In experiments on AgIn5Te8 (alloy, I-42m), the band gap is 0.99 eV (UV-vis absorption). Within HSE06, AgIn5Te8 (P-42m) is found to have a theoretical least direct gap of 1.10 eV.
RaCl2 (P-3m1) was studied in PBE, where its volume equals 45.9 Å³ per atom.
MnFe3B (Pmmn) was studied in r2SCAN, where its volume equals 10.4 Å³ per atom.
Experimentally, LiClO4 (Pnma) has a volume of 12.05 Å³/atom (diffraction). lithium perchlorate (P-43m) was studied in PBE, where its volume equals 12.0 Å³ per atom.
Within r2SCAN+rVV10, Sr(OH)Cl·H2O (Cm) is found to have a theoretical least direct gap of 5.41 eV.
Within r2SCAN, LaGdAu2 (Fm-3m) is found to have a largest atomic moment of 7.18 μB, a magnetisation of 0.00 T, a size of the spin polarisation at Fermi level of 0.0 % and a lead of parallel spins over the best other order of -17 meV per magnetic atom.
EuAlH5 (Immm) was studied in r2SCAN, where its density equals 4.38 g/cm³, its energy above competing phases equals 66 meV/atom and its cohesive energy equals 2.83 eV/atom.
RbCr2O4 (P21/m) was studied in r2SCAN+U, where its volume equals 14.0 Å³ per atom.
LiCr2VO6 (R3) was studied in PBE, where its largest atomic moment equals 2.13 μB, its magnetisation equals 0.00 T and its lead of parallel spins over the best other order equals -10 meV per magnetic atom.
Within r2SCAN, Rh2Au6Ga3 (I4/mmm) is found to have a density of 15.15 g/cm³, an energy above competing phases of 45 meV/atom, a cohesive energy of 3.89 eV/atom and a states at Fermi level of 0.32 per eV per atom.
RbFeTi2O6 (Immm) was studied in r2SCAN, where its theoretical least direct gap equals 2.21 eV.
Within r2SCAN+U with independent particles and r2SCAN+U's gap, KCoO2 (I-42d) (gap: own, wavelength: 589, thickness: 500) is found to have an electronic permittivity by independent particles of 4.90.
Within r2SCAN, Ba3VN3 (P63/m) is found to have a density of 4.87 g/cm³, a cohesive energy of 4.61 eV/atom and a states at Fermi level of 0.07 per eV per atom.
YIrSi (Pnma) was studied in PBE, where its volume equals 18.1 Å³ per atom.
Rb2AgVSe4 (Fddd) was studied in r2SCAN, where its net magnetic moment equals 0.00 μB per atom.
Within r2SCAN, Ca2Ag6Zn11 (R-3m) is found to have a volume of 17.0 Å³ per atom.
Within r2SCAN+U+rVV10, VReBr6 (P42/m) is found to have a largest altermagnetic splitting of 0.38 eV, a mean altermagnetic splitting of 0.105 eV and a lead of the best altermagnetic order over the best other of 1.1 meV per magnetic atom.
NaSi2BO6 (C2) was studied in r2SCAN, where its volume equals 11.9 Å³ per atom.
Within PBE, Ca3Ga2N4 (C2/c) is found to have a volume of 14.0 Å³ per atom.
Within r2SCAN+rVV10, MgS4 (C2) is found to have a formation energy of -0.53 eV per atom.
tetradymite (Bi2Te2S) (R-3m) was studied in r2SCAN+rVV10, where its formation energy equals -0.34 eV per atom.
Within r2SCAN, KFeTi2O6 (Imm2) is found to have a formation energy of -2.74 eV per atom.
Within r2SCAN+rVV10, TlAlAs2O6 (P21) is found to have a theoretical band gap of 3.99 eV.
Tm2Ir3Cu (R-3m) was studied in PBEsol, where its density equals 16.30 g/cm³ and its states at Fermi level equals 0.73 per eV per atom.